Calculated properties

r²SCAN run on tetragonal ordered Cd0.5Hg0.5TlCl (No. 115) (remark: doubtful) finished: density of electronic states g(E) within roughly 0.4 eV on either side of the Fermi level = 0.080 states/eV per atom
HSEsol run on tetragonal Nb5Fe (No. 123) finished: density of electronic states g(E) within roughly 0.4 eV on either side of the Fermi level = 0.814 states/eV per atom, electron spin polarization in an energy window around EF = 7.82 %, maximum site-projected spin moment = 2.678 Bohr magnetons
PBEsol run on tetragonal LaYH4 (No. 129), 2/2 superlattice finished: density of electronic states g(E) within roughly 0.4 eV on either side of the Fermi level = 0.270 states/eV per atom, Hill-averaged shear modulus GH = 41.90 GPa, VRH-averaged elastic modulus E = 106.0 GPa, Poisson's ratio (Voigt–Reuss–Hill average) = 0.266, polycrystalline longitudinal elastic wave velocity vl = 5.140 km/s, shear sound speed (polycrystalline) = 2.904 km/s
LDA run on La2Fe2Si2C (C2/m) finished: density of electronic states g(E) within roughly 0.4 eV on either side of the Fermi level = 0.558 states/eV per atom
AM05 run on orthorhombic SrNiSn3 (No. 42) finished: density of electronic states g(E) within roughly 0.4 eV on either side of the Fermi level = 0.373 states/eV per atom
r²SCAN run on Nb3AlC2 (P63/mmc) finished: density of electronic states g(E) within roughly 0.4 eV on either side of the Fermi level = 0.264 states/eV per atom
r²SCAN run on tetragonal NiTa2S6 (No. 136) finished: density of electronic states g(E) within roughly 0.4 eV on either side of the Fermi level = 0.410 states/eV per atom, highest phonon frequency at q = 0 for the cell used in the calculation = 443.4 cm⁻¹
AM05 run on Au4In7Cu (P-43m) finished: density of electronic states g(E) within roughly 0.4 eV on either side of the Fermi level = 0.378 states/eV per atom
SOGGA11 run on monoclinic Ti2VC2N (No. 12) finished: density of electronic states g(E) within roughly 0.4 eV on either side of the Fermi level = 0.447 states/eV per atom
HSE12s run on monoclinic ordered Ta0.5Nb0.5Pt (No. 12) finished: density of electronic states g(E) within roughly 0.4 eV on either side of the Fermi level = 0.632 states/eV per atom, ΔH_mix relative to NbPt (Pmma) and TaPt (Pmma) = -8.853 meV atom⁻¹
HSE12s+SOC run on orthorhombic Ba2Pt2SnSbGe4 (No. 38) (remark: doubtful: the average over energy may be far from the value at the Fermi level itself, and can even change the other way) finished: density of electronic states g(E) within roughly 0.4 eV on either side of the Fermi level = 0.280 states/eV per atom
PBEsol run on tetragonal Zr2PN (No. 123) finished: density of electronic states g(E) within roughly 0.4 eV on either side of the Fermi level = 0.409 states/eV per atom, Hill-averaged shear modulus GH = 105.0 GPa, VRH-averaged elastic modulus E = 264.2 GPa, highest phonon frequency at q = 0 for the cell used in the calculation = 467.8 cm⁻¹, Poisson's ratio (Voigt–Reuss–Hill average) = 0.259, polycrystalline longitudinal elastic wave velocity vl = 7.166 km/s
vdW-DF-cx run on orthorhombic V3Mo2 (No. 69) finished: density of electronic states g(E) within roughly 0.4 eV on either side of the Fermi level = 1.058 states/eV per atom
PBEsol run on monoclinic Pt4Pd3Au5 (No. 8) finished: density of electronic states g(E) within roughly 0.4 eV on either side of the Fermi level = 0.896 states/eV per atom, Hill-averaged shear modulus GH = 51.33 GPa, VRH-averaged elastic modulus E = 142.8 GPa, highest phonon frequency at q = 0 for the cell used in the calculation = 201.3 cm⁻¹, Poisson's ratio (Voigt–Reuss–Hill average) = 0.391, polycrystalline longitudinal elastic wave velocity vl = 3.947 km/s
PBEsol run on orthorhombic NbCoNiSi2 (No. 22) finished: density of electronic states g(E) within roughly 0.4 eV on either side of the Fermi level = 0.635 states/eV per atom, electron spin polarization in an energy window around EF = 2.38 %, highest phonon frequency at q = 0 for the cell used in the calculation = 550.5 cm⁻¹, maximum site-projected spin moment = 0.188 Bohr magnetons, ΔH_mix relative to NbNi2Si2 (I4/mmm) and NbCo2Si2 (I4/mmm) = 13.01 meV atom⁻¹
WC run on Hf6W3Pd2Au (Cmmm) finished: density of electronic states g(E) within roughly 0.4 eV on either side of the Fermi level = 0.726 states/eV per atom
PBEsol run on monoclinic copper selenite (No. 11) finished: density of electronic states g(E) within roughly 0.4 eV on either side of the Fermi level = 0.460 states/eV per atom, electron spin polarization in an energy window around EF = -16.16 %, maximum site-projected spin moment = 0.381 Bohr magnetons; vs lab value: CuSeO3 (monoclinic, P21/c): ordered moment 0.46 μB (for Cu, 1.5 K, neutron diffraction)
AM05 run on ZrTi2CuCd2 (I4/mmm) finished: density of electronic states g(E) within roughly 0.4 eV on either side of the Fermi level = 1.194 states/eV per atom, electron spin polarization in an energy window around EF = -2.96 %, maximum site-projected spin moment = 0.579 Bohr magnetons
HSE06 run on InAu2Bi (P1) (remark: doubtful: it relaxed to a cell whose proportions differ from the given one's by over 8%) finished: density of electronic states g(E) within roughly 0.4 eV on either side of the Fermi level = 0.325 states/eV per atom
r2SCAN+rVV10 run on orthorhombic TaNiCo2Cu2 (No. 44) finished: density of electronic states g(E) within roughly 0.4 eV on either side of the Fermi level = 0.782 states/eV per atom, electron spin polarization in an energy window around EF = -37.33 %, maximum site-projected spin moment = 1.433 Bohr magnetons, ΔH_mix relative to TaNiCu4 (F-43m) and TaNiCo4 (F-43m) = 67.01 meV atom⁻¹
MS2 run on monoclinic Ge5C (No. 4), uniaxial [010] strain of +4.5% finished: density of electronic states g(E) within roughly 0.4 eV on either side of the Fermi level = 0.191 states/eV per atom
PBEsol run on tetragonal Nb3MoV8 (No. 115) finished: density of electronic states g(E) within roughly 0.4 eV on either side of the Fermi level = 1.145 states/eV per atom, Hill-averaged shear modulus GH = 48.18 GPa, VRH-averaged elastic modulus E = 134.2 GPa, highest phonon frequency at q = 0 for the cell used in the calculation = 383.2 cm⁻¹, ΔH_mix relative to NbV2 (Fd-3m) and MoV2 (Fd-3m) = -13.98 meV atom⁻¹, Poisson's ratio (Voigt–Reuss–Hill average) = 0.392
HSE06 run on Ti3MoSi2 (Fmm2) finished: density of electronic states g(E) within roughly 0.4 eV on either side of the Fermi level = 0.551 states/eV per atom, Hill-averaged shear modulus GH = 126.4 GPa, VRH-averaged elastic modulus E = 308.0 GPa, highest phonon frequency at q = 0 for the cell used in the calculation = 471.1 cm⁻¹, ΔH_mix relative to Ti2Si (I4/mcm) and Mo2Si (I4/mcm) = -48.64 meV atom⁻¹, Poisson's ratio (Voigt–Reuss–Hill average) = 0.218
PBEsol run on monoclinic TiNbCo10 (No. 12) finished: density of electronic states g(E) within roughly 0.4 eV on either side of the Fermi level = 1.115 states/eV per atom, electron spin polarization in an energy window around EF = -34.71 %, Hill-averaged shear modulus GH = 107.1 GPa, VRH-averaged elastic modulus E = 278.1 GPa, highest phonon frequency at q = 0 for the cell used in the calculation = 288.5 cm⁻¹, maximum site-projected spin moment = 1.324 Bohr magnetons
rSCAN run on orthorhombic Ti6Mn3TlIn2 (No. 65) finished: density of electronic states g(E) within roughly 0.4 eV on either side of the Fermi level = 0.547 states/eV per atom
HSE06 run on tetragonal ordered Sn0.75Ge0.25 (No. 115) finished: density of electronic states g(E) within roughly 0.4 eV on either side of the Fermi level = 0.058 states/eV per atom, enthalpy of mixing ΔH_mix with respect to pure Fd-3m germanium and Fd-3m tin = 41.02 meV atom⁻¹
PBEsol run on hexagonal hafnium monosulfide (No. 194) finished: density of electronic states g(E) within roughly 0.4 eV on either side of the Fermi level = 0.303 states/eV per atom, highest phonon frequency at q = 0 for the cell used in the calculation = 346.6 cm⁻¹
rMS-RPBEl run on orthorhombic MgIn2Ru3Ir3Sn3 (No. 44) finished: density of electronic states g(E) within roughly 0.4 eV on either side of the Fermi level = 0.287 states/eV per atom
optB88-vdW run on tetragonal Ti3MoWAl (No. 139) finished: density of electronic states g(E) within roughly 0.4 eV on either side of the Fermi level = 1.020 states/eV per atom
r2SCAN+rVV10 run on NbCo2Ga (I4/mmm) finished: density of electronic states g(E) within roughly 0.4 eV on either side of the Fermi level = 0.259 states/eV per atom, electron spin polarization in an energy window around EF = 74.69 %, maximum site-projected spin moment = 1.169 Bohr magnetons
MS-B86bl run on cubic CoPd3Si8 (No. 221) finished: density of electronic states g(E) within roughly 0.4 eV on either side of the Fermi level = 0.234 states/eV per atom
rev-vdW-DF2 run on MnRu2Sn (R-3m) finished: density of electronic states g(E) within roughly 0.4 eV on either side of the Fermi level = 0.644 states/eV per atom, maximum site-projected spin moment = 3.122 Bohr magnetons; vs lab value: MnRu2Sn (Fm-3m): ordered moment 3.4 μB (for Mn, 15 K, neutron powder diffraction)